vacancy-ordered double perovskite Rb2SnCl6 (Fm-3m): theory against experiment

Volume. Measurements give 28.94 Å³/atom (diffraction). Calculations give 29.3 Å³/atom with r2SCAN+SOC, 28.98 Å³/atom with optB88-vdW, 31.63 Å³/atom with PBE, 30.56 Å³/atom with HSE06, 27.52 Å³/atom with TM, 28.93 Å³/atom with SevenNet-l3i5+D3(BJ) (machine-learned potential), 34.43 Å³/atom with MS-B86bl, 29.1 Å³/atom with r2SCAN, 28.64 Å³/atom with PBEsol+SOC, 27.54 Å³/atom with WC, 28.43 Å³/atom with r2SCAN+D3(BJ)-ATM, 31.85 Å³/atom with SevenNet-0 (machine-learned potential), 28.53 Å³/atom with PBEsol and 26.38 Å³/atom with PBEsol+D3(BJ).

Band gap. Measurements give 4.42 eV (optical gap, powder, diffuse reflectance). Calculations give 5.08 eV with GW (G0W0@PBE), 2.03 eV with vdW-DF-cx, 3.56 eV with HSE03, 5.66 eV with GW (G0W0@HSE06), 2.10 eV with rev-vdW-DF2, 3.01 eV with SCAN, 2.66 eV with TM, 2.44 eV with PBEsol, 5.64 eV with DD-PBE0, 3.05 eV with r2SCAN, 1.82 eV with optB88-vdW, 3.89 eV with HSE06, 5.01 eV with GW (G0W0@PBEsol) and 3.75 eV with HSEsol.

Highest zone-center phonon (calculated without LO-TO splitting). Measurements give 318.2 cm⁻¹ (single crystal, 295 K, Raman) and 318 cm⁻¹ (at room temperature, by Raman spectroscopy, on small crystals). Calculations give 313.6 cm⁻¹ with r2SCAN+D3(BJ), 299.2 cm⁻¹ with PBEsol, 308.2 cm⁻¹ with r2SCAN, 299.9 cm⁻¹ with PET-OMAD-S (machine-learned potential), 285.6 cm⁻¹ with PBE and 316 cm⁻¹ with LDA.

Formation energy. Measurements give -1529 kJ/mol, or -1.761 eV/atom (formation enthalpy, single crystal, 298 K). Calculations give -1.662 eV/atom with SevenNet-l3i5+D3(BJ) (machine-learned potential), -1.744 eV/atom with SCAN, -1.81 eV/atom with PET-OMat-S+D3(BJ) (machine-learned potential), -1.834 eV/atom with LDA, -1.677 eV/atom with PET-OMat-S (machine-learned potential), -1.542 eV/atom with PET-OMAD-S (machine-learned potential), -1.58 eV/atom with HSE06, -1.472 eV/atom with MS-B86bl, -1.633 eV/atom with rev-vdW-DF2, -1.631 eV/atom with HSEsol, -1.531 eV/atom with PBE, -1.563 eV/atom with PBEsol, -1.757 eV/atom with r2SCAN and -1.562 eV/atom with PBEsol+SOC.

Lattice constant a. Measurements give 10.12 Å (K2PtCl6 type (J11)), 10.137 Å (cubic, 293 K, X-ray diffraction), 10.096 Å (K2PtCl6 type) and 10.14 Å (powder X-ray diffraction). Calculations give 10.44 Å with PBE, 10.16 Å with r2SCAN and 10.09 Å with PBEsol.